Sr2TiO3F2 (space group P4/nmm) | PBEsol0 | theoretical bandgap energy: 4.63 eV; vs lab value: band gap = 3.36 eV (powder, 295 K, diffuse reflectance)
Nb6Ti2Zr (space group C2/m, No. 12) | DFT-PBEsol | length of lattice vector a: 9.884 Å | unit-cell parameter b: 4.614 Å | c lattice constant: 7.188 Å | density: 7.752 g/cm3 | avg. NN distance r_NN: 2.770 Å | conventional unit cell angle β: 103.4 deg
Ge10SiC (space group Cm), at 2 GPa | DFT-r2SCAN | largest C–ligand distance in the first coordination shell: 2.199 Å | relative volume change: -2.340 %
Co2Nb5 (space group I4/mmm, No. 139) | DFT-r2SCAN | mean atomic volume: 15.8 Å3/atom
Ag8Li (space group P-3m1), on the lattice of Ag8Cu | DFT-HSE06 | average DOS within approximately ±0.2 eV of the Fermi level: 0.232 states/eV per atom
Dy2CuGa (space group P4/mmm) | SevenNet-l3i5 (machine-learned potential) (remark: not the ground state) | bulk modulus K: 70 GPa
As2VW (space group Pmc21, No. 26) | PBEsol+SOC | average DOS within approximately ±0.2 eV of the Fermi level: 0.632 states/eV per atom
Au3HfNaTe4 (space group P-43m, No. 215) | DFT (LDA) (remark: doubtful: it includes the strain energy of another functional's geometry) | enthalpy of formation: -0.40 eV per atom